Gd(NO3)(OH)2 (P21) was studied in B3LYP, where its computed band gap equals 6.0 eV.
Zn2Te3O8 (C2/c) was studied in B3LYP (remark: it relaxed far from the starting structure), where its computed band gap equals 5.2 eV. Measurements on it find a band gap of 3.75 eV (single crystal, optical absorption).
Er1 Pt2 (Fd3̄m, no. 227) was studied in HSEsol, where its lattice constant a equals 7.529 Å. As measured, Er1 Pt2 (Fd-3m) has a = 7.575 Å (diffraction).
AlCl₃ (aluminium trichloride) (C2/m, no. 12) was studied in optB88-vdW, where its volume equals 22 Å³ per atom. Experimentally, AlCl3 (C2/m) has a volume of 22.09 Å³/atom (diffraction).